Calculated properties

With HSE06, we obtain for hexagonal MgBa₃Sb₂O₉ (P6₃/mmc, No. 194) a minimum direct CB1–CB2 splitting near the CBM (HSE06, up to 5 eV) of 0.75 eV.
With the study of a defect in DD-RSH-CAM (with r²SCAN+rVV10's lattice and size correction), we obtain for a Mg interstitial in monoclinic Ga₂GeI₈ (C2/m, No. 12) a donor ionisation energy E_C − E_D calculated with DD-RSH-CAM of 1.44 eV and a depth of the deepest CTL from the closest band edge (DD-RSH-CAM functional) of 1.44 eV.
Calculations on brannerite-type ZnV2O6 (C2/m) with HSE06 yield a calculated VBM–CBM gap of 3.8 eV. As measured, ZnV2O6 (C2/m) has a band gap of 2.09 eV (powder, diffuse reflectance).
Calculations on monoclinic Ta₆O (C2/m, No. 12) with r²SCAN yield a formation energy per atom of -0.6 eV atom⁻¹.
Calculations on orthorhombic Rh₃Si₄ (Pnma, No. 62) with r²SCAN yield a rigidity modulus of 101 GPa and a Young's modulus (Y) of 258 GPa.
Calculations on rhombohedral CuGeAsS (R3m, No. 160) (temperature: 300, bands: hse06, doping: 20) with Boltzmann transport at a constant relaxation time (r²SCAN's bands fitted to HSE06's, with spin-orbit coupling) yield a constant-relaxation-time thermoelectric power for 10²⁰ holes/cm³ at room temperature of 117 uV/K, a conductivity effective mass at a hole concentration of 10²⁰ cm⁻³ and 300 K of 0.48 m_0, a N_v*K* for holes (p = 10²⁰ cm⁻³, T = 300 K) of 2.8, a (S²σ)_max for hole doping (CRTA, τ = 10 fs, T = 300 K) of 8.2 μW/(cm K²), a peak thermoelectric power factor (PF) for holes along the most favourable axis at room temperature with a constant relaxation time of 10 fs of 10.7 μW/(cm K²) and a best-to-worst-axis S²σ ratio at room temperature, at the hole concentration that maximizes the best-axis S²σ of 3.2.
With r²SCAN, we obtain for rhombohedral AlPt₆La₂ (R-3m, No. 166) a rigidity modulus of 55 GPa and a Young's modulus (Y) of 149 GPa.
With PBEsol, we obtain for ThCr2Si2-type Co₂SrSi₂ a net magnetization of 0.0 Bohr magnetons per atom.
With r²SCAN+rVV10, we obtain for the orthorhombic Na₃SI(010) surface (Pnma, No. 62) an E_surf of 0.3 J m-2.
Calculations on monoclinic BaGeS₃ (P2₁/c, No. 14) with r²SCAN+rVV10 yield a theoretical density of 3.84 g/cc, an E_hull (compound itself excluded from the hull) of -5 meV atom⁻¹ and an E_coh of 4.45 eV atom⁻¹. In the lab, BaGeS3 (orthorhombic) shows a density of 3.8 g/cm³.
Calculations on the tetragonal Th₂BiN₂(103) surface (I4/mmm, No. 139) with r²SCAN yield a work function φ of 3.2 eV.
With RPBE, we obtain for the orthorhombic HfNi₂Si(101) surface (Pnma, No. 62) (slab: large) a RPBE adsorption energy of H of -0.453 eV, an adsorption energy of CO calculated with the RPBE functional of -1.45 eV and a DFT-RPBE adsorption energy of atomic hydrogen minus that of CO of 0.99 eV.
Calculations on Ba3SrSn2O6 (P-3m1) with HSE06 with spin-orbit coupling where it matters, over all directions yield a conduction-band effective mass of 0.62 m_0.
Calculations on a neutral S vacancy in tetragonal SnBeAg₂S₄ (I-4, No. 82) with HSE06+D3 yield a net magnetic moment of the vacancy supercell relative to the pristine supercell of 0.00 μ_B.
Calculations on tetragonal GaGe₂Sb (I-42d, No. 122) with r²SCAN+rVV10 yield a formation energy per atom of 0.0 eV atom⁻¹.
With r²SCAN+rVV10, we obtain for tetragonal Ag₄Mg₂Sr (I4/mmm, No. 139) a net magnetization of 0.0 Bohr magnetons per atom.
Calculations on tetragonal TiCrSbO₆ (P4₂nm, No. 102) with r²SCAN+U yield a rigidity modulus of 115 GPa and a Young's modulus (Y) of 294 GPa.
Calculations on monoclinic SnAg₂Se₃ (Cc, No. 9) with r²SCAN+rVV10 yield a formation energy per atom of -0.3 eV atom⁻¹.
With r²SCAN+rVV10, we obtain for the (110) surface of Ga7AlAs8 (F-43m) a χ (semilocal DFT) of 3.88 eV and a semi-local DFT ionization potential (IP) of 5.19 eV.
Calculations on hexagonal Cu₂Pd₃Ba (P6/mmm, No. 191) with r²SCAN+rVV10 yield a net magnetization of 0.0 Bohr magnetons per atom.
With r²SCAN, we obtain for cubic BiAgPd₂ (Fm-3m, No. 225) a formation energy per atom of -0.2 eV atom⁻¹.
Calculations on trigonal ordered Al₂CSe₀.₅S₀.₅ (P3m1, No. 156) with the study of doping limits (r²SCAN+rVV10, against HSE06's band edges) yield a p-type doping limit above the VBM of 0.63 eV, a depth of the n-type pinning level below the bottom of the conduction band of 0.34 eV and a larger of the doping-limit offsets E_C − E_lim(n) and E_lim(p) − E_V of 0.63 eV.
With HSE06, we obtain for triclinic CoLu₈Ge₃O₂₀ (P1, No. 1) a calculated minimum direct band gap of 3.08 eV.
Calculations on the (112) surface of Mn3Al5 (I4/mmm) with r²SCAN yield an E_surf of 1.5 J m-2.
Calculations on the cubic Ir₇Sc(111) surface (Fm-3m, No. 225) with r²SCAN yield an E_surf of 2.4 J m-2.
With r²SCAN, we obtain for BaCdS2 (Pnma) a theoretical density of 4.77 g/cc, an E_hull (compound itself excluded from the hull) of 17 meV atom⁻¹ and an E_coh of 3.87 eV atom⁻¹.
Calculations on Bi2I4O13 (P212121) with r²SCAN+rVV10 yield a formation energy per atom of -0.7 eV atom⁻¹.
With r²SCAN, we obtain for hexagonal Sc₄GeTe₃ (P6₃/mmc, No. 194) a rigidity modulus of 43 GPa and a Young's modulus (Y) of 108 GPa.
Calculations on orthorhombic Zn₂MgO₃ (Cmc2₁, No. 36) with G0W0 from r²SCAN (with r²SCAN's spin-orbit coupling added) yield a calculated lowest direct energy gap at the G0W0 level including spin–orbit interaction of 4.13 eV and a calculated energy of the minimum direct gap above E_g in G₀W₀ with SO coupling of 0.00 eV.
With r²SCAN, we obtain for the tetragonal CuPt₄RhFe₂(104) surface (P4mm, No. 99) an E_surf of 1.9 J m-2.
Calculations on the (010) surface of Mg8Hg4Zn4SeS15 (Cm) with r²SCAN (remark: perhaps lowered by a distortion) yield an E_surf of 0.8 J m-2.
Calculations on orthorhombic ordered Sr₀.₅Ca₀.₅Cd₂ (Imm2, No. 44) with r²SCAN yield a formation energy per atom of -0.4 eV atom⁻¹.